α-B in R-3m, +2.25% uniaxial strain along [11-20] by r2SCAN0 => theoretical E_gap 2.86 eV [experimental value: unstrained B (phase not stated): band gap = 1.55 eV (298 K)]
Co5Ga in Cmmm by PBEsol+SOC => net magnetic moment μ 1.13 μ_B/atom
SrAuSi₃ in I4mm by r²SCAN => ΔEf -0.38 eV atom⁻¹
NbRu₂Al in Fm3̄m, ε_[001] = -1.6%, uniaxial by r²SCAN => density of states within about 0.2 eV of the Fermi energy 0.047 states/eV per atom, E(ε) − E(0) 4.383 meV/atom, uniaxial normal stress (compression negative) -6.082 GPa
ordered Ag₂Sn₀.₇₅Ge₀.₂₅ in P1 by SevenNet-l3i5 (machine-learned potential) => transverse acoustic velocity vT in polycrystalline form 0.858 km s⁻¹, Debye temperature ΘD from the average sound velocity 107.3 K
copper germanium telluride (Cu₂GeTe₃) in Imm2, ε_[001] = -0.75%, uniaxial by HISS => theoretical E_gap 0.00 eV
ScInS₃ in P2₁/m, ε_[010] = +1.5%, uniaxial by PET-OMat-S+D3(BJ) (machine-learned potential) => E(ε) − E(0) 1.336 meV/atom, uniaxial normal stress (compression negative) 1.184 GPa
IrNiSi₄ in R3̄m by r²SCAN => average volume per atom 14.2 Å3/atom
Na₃InI₅Cl in P1 by r2SCAN+D3(BJ)-ATM => conduction-band effective mass 0.66 m_e
B2 TiCo in Pm3̄m, [001]–[110] shear strain: +4.5% by HSE => theoretical E_gap 0.00 eV [experimental value: unstrained TiCo (Pm-3m): band gap = 0 eV (a metal, no gap)]
AgBrCl in P2₁/m, ε = +2% along [010], all other strain components zero by r2SCAN+D4 => theoretical E_gap 0.00 eV
ordered AlSb₀.₂As₀.₈ in Immm by SevenNet-0 (machine-learned potential) => lowest zone-centre optic mode frequency (negative when imaginary) -33.63 cm⁻¹
Ga₅P₃Se₃ in Pmm2 by r²SCAN (remark: without LO-TO splitting) => top zone-centre optical mode 387 cm⁻¹
Na₄H₄TeSSe₂ in Cm by HSE12s => theoretical E_gap 3.55 eV
MoV₅ in Cmmm by r²SCAN => theoretical E_gap 0.00 eV
CuGaCl₄ in I4̄ by HSEsol => average volume per atom 25.2 Å3/atom [experimental value: CuGaCl4 (P-42c): volume = 24.90 Å³/atom (288 K, diffraction)]
WPtCu in P4/nmm, biaxial ε∥ = -2%, (110) plane by r²SCAN => lowest zone-centre optic mode frequency (negative when imaginary) 51.48 cm⁻¹
LiGaGeSeS₃ in P1 by LDA (remark: doubtful) => mh* (harmonic average over directions) 0.634 m_e
NiAs-type aluminium arsenide, ε = +2% along [0001], all other strain components zero by HSE (remark: without LO-TO splitting) => top zone-centre optical mode 384 cm⁻¹ [experimental value: unstrained AlAs (zinc blende, F-43m): highest zone-centre phonon = 363 cm⁻¹ (Raman)]
YTaC₂ in R3̄m by PET-OMat-S (machine-learned potential) => lowest zone-centre optic mode frequency (negative when imaginary) 121.1 cm⁻¹
HfW₂C₃ in P3̄m1, lattice fixed to that of HfNb₂C₃ by LAK => density of states within about 0.2 eV of the Fermi energy 0.492 states/eV per atom
Ba₂Bi₂O₂S₃ in C2/m, biaxial ε∥ = -1.5%, (100) plane by r²SCAN => E(ε) − E(0) 2.683 meV/atom, average in-plane stress (σxx + σyy)/2 (tensile > 0) -1.175 GPa
ordered SrSe₀.₈Te₀.₂ in I4/m by AM05 (remark: doubtful: it includes the strain energy of another functional's geometry) => ΔEf -1.96 eV atom⁻¹
Zr2VN in Immm by GGA-PBEsol => bulk elastic modulus 159 GPa
Mo₃Co₃Al₂ in R32, pressurized to 8 GPa by r²SCAN => average volume per atom 12.8 Å3/atom
Si₃Ge₂Sn in I4̄m2, pressurized to 1 GPa by LDA (remark: doubtful: the gap is so narrow that the bands may be crossed or inverted) => theoretical smallest valence-to-conduction band gap at the same k-point 0.133 eV
hexagonal gallium mononitride by r²SCAN => C33 399.8 GPa, C44 97.07 GPa, Voigt-Reuss-Hill Poisson ratio ν_VRH 0.257, empirically estimated Vickers hardness 16.96 GPa, longitudinal wave speed cL in a polycrystal 7.518 km s⁻¹, transverse acoustic velocity vT in polycrystalline form 4.298 km s⁻¹ [experimental value: C33 = 398 GPa (wurtzite), C44 = 103 GPa (wurtzite), Poisson's ratio = 0.23 (biaxial strain, survey of literature data, x-ray lattice strain), microindentation hardness = 12 GPa (300 K), longitudinal speed of sound = 8 km/s (wurtzite), transverse speed of sound = 4.444 km/s (single crystal, average of measured single-crystal elastic constants)]
Ca2Ir3Si in R-3m by PET-MAD-S 1.6 (machine-learned potential) (remark: without LO-TO splitting) => top zone-centre optical mode 276 cm⁻¹
ordered AlAs₀.₆Sb₀.₄ in Imm2, biaxial ε∥ = +1%, (001) plane by r2SCAN0 => theoretical smallest valence-to-conduction band gap at the same k-point 2.271 eV
BaAl2Po4 in I422 by r2SCAN+rVV10 => mh* (harmonic average over directions) 0.246 m_e
LaCuZn₂ in R3m by GGA-PBEsol => average volume per atom 19.5 Å3/atom
PtCu3 in I4/mmm by GGA-PBEsol (remark: without LO-TO splitting) => top zone-centre optical mode 242 cm⁻¹